Calculated properties

| Crystal | Symmetry | System | Theory | Remark | Result | lab value |
|---|---|---|---|---|---|---|
| AuCu4InSn2 | Pmm2, #25 | - | optB86b-vdW | doubtful: it includes the strain energy of another functional's geometry | energy of formation 0.04 eV/atom | - |
| KRbMgZn2Se4 | Cm, #8 | - | DFT (r2SCAN) | - | mean distance from Rb to its 14 nearest neighbours 3.720 Å; mean distance from K to its 14 nearest neighbours 3.687 Å | - |
| ordered Ba0.25Ca0.75O | Cmmm, #65 | - | TM | - | computed smallest direct gap 2.742 eV | - |
| Mg2HgSTe2 | Imm2 | - | PBEsol+D3 | - | volume 29.0 Å³/atom | - |
| Rb3CrO3F3 | R3, #146 | - | DFT (PBEsol) | - | lowest optical phonon at the zone centre (negative if imaginary) 60.03 cm⁻¹ | - |
| BaLaI5 | C2/c | - | hybrid DFT (HSE06) | - | computed smallest direct gap 3.257 eV | - |
| cubic diamond (C) | - | -1% uniaxial strain parallel to [110] | GFN1-xTB (tight binding) | - | energy relative to the unstrained cell 2.118 meV/atom; uniaxial stress, positive in tension -12.27 GPa | - |
| RbK4AuP2 | R-3m, #166 | - | PET-MAD-S 1.6+D3(BJ) (machine-learned potential) | - | energy of formation -0.53 eV/atom | - |
| Mg3GaC | Pm-3m, #221 | - | hybrid DFT (HSE06) | without LO-TO splitting | top optical phonon 559 cm-1 | - |
| ordered ZnSe0.5Te0.5 | P3m1, #156 | - | v2-sregTM | - | mean electron mass 0.13 m_e | - |
| VCo3Te4 | P-43m, #215 | - | hybrid DFT (HSE06) | - | computed band gap 0.00 eV | - |
| RuSn2 | I4/mcm, #140 | (110) biaxial strain, ε = -2% | DFT (r2SCAN) | - | lattice constant a 6.366 Å; lattice constant c 5.652 Å; density 9.822 g/cm³; mean distance to the nearest neighbour 2.763 Å; shortest distance from Sn to its first shell of neighbours 2.747 Å; longest distance from Sn to its first shell of neighbours 3.502 Å | unstrained RuSn2 (I4/mcm): a = 6.389, c = 5.693 Å (diffraction) |
| Ca2Y6Ga3Si | I4mm, #107 | - | DFT (r2SCAN) | - | lowest optical phonon at the zone centre (negative if imaginary) 49.92 cm⁻¹ | - |
| MgGa2S4 | Cmcm, #63 | - | SevenNet-0 (machine-learned potential) | - | volume 18.1 Å³/atom | MgGa2S4 (C2/c): volume = 20.81 Å³/atom (diffraction) |
| Ba2CuO2F2 | I4/mmm, #139 | - | SevenNet-l3i5 (machine-learned potential) | doubtful: the differences between the cells may be largely numerical noise or rounding; without LO-TO splitting | top optical phonon 469 cm-1 | - |
| ordered Mg0.75Zn0.25Te | R-3m, #166 | - | HISS+SOC | - | computed band gap 0.32 eV | - |
| LaVO4 | P2/c, #13 | in the LaTaO4 lattice | HSE06+BSE | doubtful | binding energy of the lowest direct exciton 1.137 eV | - |
| SrAlGaGe2 | I-4m2, #119 | - | DFT (r2SCAN) | doubtful: it relaxed to a cell whose proportions differ from the given one's by over 8% | resistivity times mean free path, ρλ (along c) 37.26 10⁻¹⁶ Ω m² | - |
| CaMnF6 | R-3, #148 | - | optB86b-vdW+U | - | largest spin moment on one atom 2.908 μB | - |
| HfSn3Zr4O2 | Fmmm, #69 | - | MACE-MPA-0 (machine-learned potential) | - | energy of formation -0.97 eV/atom | - |
| FeSi | Pm-3m | at 3 GPa | DFT (PBEsol) | - | elastic constant C44 115.8 GPa; Poisson's ratio (Hill average) 0.294; longitudinal speed of sound in a polycrystal 8.067 km/s; transverse speed of sound in a polycrystal 4.361 km/s; elastic Debye temperature 670.6 K | FeSi (P213) at ambient pressure: Debye temperature = 680 K (single crystal, from elastic constants, from measured low-temperature elastic constants) |
| CuAgCdGeS2Te2 | P1, #1 | - | DD-r2SCANH | - | computed band gap 1.00 eV | - |
| B5N4Sb | I-4, #82 | - | GFN1-xTB (tight binding) | - | hole mass (harmonic mean over directions) 0.875 m_e; shear modulus (Hill average) 164.6 GPa; Young's modulus (Hill average) 401.8 GPa; elastic constant C11 476.6 GPa; elastic constant C12 65.10 GPa | - |
| Ti2PdN | R3m, #160 | - | DFT (r2SCAN) | - | resistivity times mean free path, ρλ (in the basal plane) 10.69 10⁻¹⁶ Ω m²; resistivity times mean free path, ρλ (along c) 30.49 10⁻¹⁶ Ω m² | - |